Computed values

1. cubic InAs (space group F-43m, No. 216), coherent (111) twin boundary, a rotation twin, under 3% compressive strain along the plane's normal, counting the work against that constant stress: HSE06 on r²SCAN geometries potential energy offset for electrons across the fault, cation-face side minus anion-face side 0.019 eV
2. bare Mo(110), H2 adsorbed on a full inhibitor layer of ethanol (bound by EtOH → C2H5O* + ½ H2; 5.9 per nm²), 1.54 nm² cell: optB88-vdW//r²SCAN+rVV10 (remark: r2SCAN+rVV10 missed its lab check on layers' densities and losses; the reference surface relaxed to a lower form) ΔE_ads for the molecularly adsorbed state (negative = stable) -0.07 eV
3. HfZrO4 (space group Cmmm), Y on Zr's site: r²SCAN with HSE06 band edges + a polaron self-interaction correction (remark: such peaks were too low in GaN; this method missed its lab check on levels) PL band maximum ħω_max for radiative capture of a CBM electron in charge state 0 3.60 eV
4. the gas-phase dissociation SiF(OH)2 → Si(OH)2 + F: ωB97M-V//ωB97X-D3(BJ) (remark: not checked against measurements) bond dissociation energy (BDE) at 0 K 4.36 eV
5. e + BBr3(THF) → BBr3⁻ + THF (dissociative attachment, gas phase), thf: tetrahydrofuran: B2GP-PLYP-D3(BJ)//ωB97X-D3(BJ) (remark: not checked against measurements) thermochemical threshold at 0 K 0.01 eV
6. D022 Al3V: r²SCAN+rVV10//rev-vdW-DF2 formation energy per atom -0.34 eV atom⁻¹; vs measured: formation enthalpy = -111 kJ/mol (at 298 K, by calorimetry)
7. Si0.5Ge0.5(100) (2×1) reconstruction with one H on each atom of the dimers, etch step (*Ge)2(*SiH)GeH + H2O(g) + H2O(g) → (*Ge)2(*SiH)Ge(OH) + H2(g) + H2O(g) (H2O replacing H, with a second H2O as the proton's relay), 1.22 nm² cell: ωB97M-V//r²SCAN+rVV10 with a CCSD(T) cluster correction (remark: r2SCAN+rVV10 missed its lab check on barriers; one random arrangement of the alloy) energy barrier from the adsorbed state 2.28 eV, energy of the TS referenced to the separated reactants 1.64 eV, activation energy of the reverse reaction, measured from the adsorbed products 2.13 eV, overall activation energy with desorption included, taken as the largest climb from any state to a later one 2.28 eV
8. aqueous conversion of [Zn(C3H5O3)(H2O)5]⁺ (octahedral, singlet, ligand bound by 1 carboxyl O, protonated at alcohol O) to [Zn(C3H5O3)(H2O)3]⁺ (trigonal bipyramidal, singlet, ligand bound by 1 alcohol OH and 1 carboxyl O, protonated at coordinated alcohol O), balanced by liquid water; ligand, in any protonation state: L-lactate: PBE0-D3(BJ)/SMD//B3LYP-D4 with no outer waters (remark: not checked against measurements) standard Gibbs free energy change at 25 °C -1.5 kJ/mol
9. restructured fluorinated (10-10)-oriented wurtzite ZnO surface with F, after exchanging 2.2 × 10¹⁴ O atoms/cm² for 2 F apiece, 1.34 nm² cell: r²SCAN+rVV10 (remark: a rebuilt layer, which a real surface needn't reach) mean QTAIM (Bader) atomic charge in the starting surface, surface Zn subsequently bonded to 1 added F 1.34 e, avg. Bader partial charge, surface Zn carrying 1 added F, after modification 1.39 e, average length of intact back bonds to F and O before modification, for surface Zn that bonds to 1 added F 1.964 angstrom, post-modification mean length of intact back-bonds to F and O at surface Zn sites with 1 added F 1.993 angstrom
10. distorted form of the adsorbate-free c-TaN(100) surface, C atom (bonded to 3 H and N; one of 6 alike) of intact adsorbed HfCp(NMe2)3, coverage 0.65 per nm²: r²SCAN ΔSCF on r²SCAN+rVV10 geometries (remark: not checked against measurements; the thin slab distorts; the surface is metastable, as it has a lower form; the slab is probably too thin, so it may be 0.4 eV off; a bond of the surface opens) C 1s core-level shift relative to C bonded to 3 H and N in gas-phase HfCp(NMe2)3, with the work function of the adsorbate-free surface added -1.28 eV, initial-state part of the C 1s shift (relative to C bonded to 3 H and N in gaseous HfCp(NMe2)3, after adding the adsorbate-free surface's work function) 0.75 eV, final-state (screening) part of the C 1s shift (relative to C bonded to 3 H and N in gaseous HfCp(NMe2)3, after adding the adsorbate-free surface's work function) -2.03 eV
11. gaseous Ga(SiH3)⁻, doublet, anion of: (silyl)gallium: ωB97X-D3(BJ) net Hirshfeld charge on the Ga atom -0.49 e, Hirshfeld partial charge on the silyl ligand -0.51 e, Hirshfeld spin population ρ_spin(Ga) 0.82, Hirshfeld-partitioned spin population of the silyl substituent 0.18
12. monoclinic Ga2O3, substitutional Ca impurity at the Ga site, octahedral Ga site, charge -1, no free-carrier scattering, 1e20 defects/cm³, axes b < c < a: r²SCAN + T-matrix and Boltzmann transport (remark: this method missed its lab check on dopants that give free carriers; the defect's scattering is probably a little low) lattice thermal conductivity κ_lat in the [100] direction at 300 K 12.9 W m⁻¹ K⁻¹, lattice contribution to the thermal conductivity along [010] at 300 K 20.4 W m⁻¹ K⁻¹, lattice contribution to the thermal conductivity normal to both the a and b axes at 300 K 16.5 W m⁻¹ K⁻¹